At the GGA-PBEsol level, AuCu in Pm-3m (remark: without LO-TO splitting) shows a highest Γ-point phonon frequency of 188 cm⁻¹.

At the PET-MAD-S 1.6 (machine-learned potential) level, InGaAlN3 in Cmc21 (remark: without LO-TO splitting) shows a highest Γ-point phonon frequency of 741 cm⁻¹.

According to MACE-MPA-0 (machine-learned potential), Hg3ZnS3Se in P3m1 (remark: without LO-TO splitting) has a highest Γ-point phonon frequency of 287 cm⁻¹.

According to rVV10, Cl in I4/m (remark: without LO-TO splitting) has a highest Γ-point phonon frequency of 423 cm⁻¹. As measured, Cl (Cmce) has a highest zone-centre phonon of 540 cm⁻¹ (15 K, Raman spectroscopy).